DFT results

Mg2PbS3 (P-3m1) by DFT-PBEsol → cell volume per atom 20.1 Å3/atom
CLiTl (No. 216) by MS2 → cell volume per atom 14.1 Å3/atom
rutile iridium oxide, uniaxially strained by -2% along [100] by PET-OMAD-S (machine-learned potential) → cell volume per atom 10.5 Å3/atom [experiment: unstrained IrO2 (P42/mnm): volume = 10.68 Å³/atom (diffraction)]
SrCl2 (P42/mnm) by DFT-PBEsol → cell volume per atom 32.7 Å3/atom [experiment: SrCl2 (Fm-3m): volume = 28.30 Å³/atom (diffraction)]
GaV5 (No. 10) by r2SCAN+D3(BJ) → cell volume per atom 13.1 Å3/atom
CuBi2VO6 (C2/m) by DFT-PBEsol → cell volume per atom 12.2 Å3/atom
CuRhS2 (No. 166) by hybrid DFT (HSE06) → cell volume per atom 18.2 Å3/atom
hafnium indium carbide (No. 160) by DFT (r2SCAN) → cell volume per atom 17.6 Å3/atom
Ge4MgSSe4 (No. 160) by SOGGA11 → cell volume per atom 20.3 Å3/atom
ordered GaP0.8Sb0.2 (No. 160) by GFN1-xTB (tight binding) → cell volume per atom 23.7 Å3/atom
Cs2F5Mo (No. 123), biaxial ε∥ = -1.5%, (001) plane by DFT-PBEsol (remark: not the ground state) → cell volume per atom 21.8 Å3/atom
MgOSe (No. 198) by DFT-PBEsol → cell volume per atom 14.7 Å3/atom
ordered GaTe0.75Se0.25 (No. 156), pressurized to 6 GPa by rVV10 → cell volume per atom 26.2 Å3/atom
In6WO12 (R-3) by r2SCAN+D3(BJ)-ATM → cell volume per atom 12.2 Å3/atom [experiment: volume = 12.19 Å³/atom (diffraction)]
Zn5Se4Te (I-4m2) by DFT-PBEsol → cell volume per atom 23.4 Å3/atom
AlAs3Ga3P (No. 160) by r2SCAN+rVV10 → cell volume per atom 21.9 Å3/atom
Ga2Ge3La4Sn3 (No. 5) by PET-OMAD-S (machine-learned potential) → cell volume per atom 25.5 Å3/atom
AlB2P3 (P3m1) by DFT (LDA) → cell volume per atom 14.0 Å3/atom
3R-tantalum disulfide, biaxial ε∥ = -2%, (0001) plane by rVV10 → cell volume per atom 19.3 Å3/atom [experiment: unstrained TaS2 (Fmm2): volume = 35.06 Å³/atom (diffraction)]
BiInO2 (No. 194), biaxial ε∥ = -1.2%, (11-20) plane by r2SCAN+SOC → cell volume per atom 16.6 Å3/atom
O4Sn3Zn (No. 38), biaxial ε∥ = -3%, (001) plane by MACE-MPA-0+D3(BJ) (machine-learned potential) → cell volume per atom 17.6 Å3/atom
tetragonal perovskite SZO by r2SCAN+D3(BJ)-ATM → cell volume per atom 13.8 Å3/atom [experiment: SrZrO3 (Pnma): volume = 13.79 Å³/atom (diffraction)]
MgZrIrIn (F-43m), +1.5% uniaxial strain along [110] by DFT (LDA) → cell volume per atom 17.3 Å3/atom
BeZn2S2Se (P3m1) by PET-MAD-S 1.6 (machine-learned potential) → cell volume per atom 18.9 Å3/atom
zinc-blende ZnTe by DFT-PBEsol → cell volume per atom 27.9 Å3/atom [experiment: volume = 28.22 Å³/atom (diffraction)]
Al2Ba2O5 (No. 121) by DFT-PBEsol → cell volume per atom 13.9 Å3/atom
BBr2Cd2O3Rb (No. 155) by SevenNet-l3i5 (machine-learned potential) → cell volume per atom 29.0 Å3/atom
AsCa2MgN (No. 123) by MS1 → cell volume per atom 19.6 Å3/atom
TlTaF6 (R-3m) by DFT (LDA) → cell volume per atom 15.0 Å3/atom
ordered Zr1.5Hf0.5N (No. 38) by DFT-PBEsol → cell volume per atom 15.6 Å3/atom
Pd5Sn (No. 155) by DFT (r2SCAN) → cell volume per atom 15.6 Å3/atom
LaFeO3 (Imma) by HISS (remark: doubtful) → cell volume per atom 12.1 Å3/atom [experiment: LaFeO3 (Pnma): volume = 12.14 Å³/atom (275 K, diffraction)]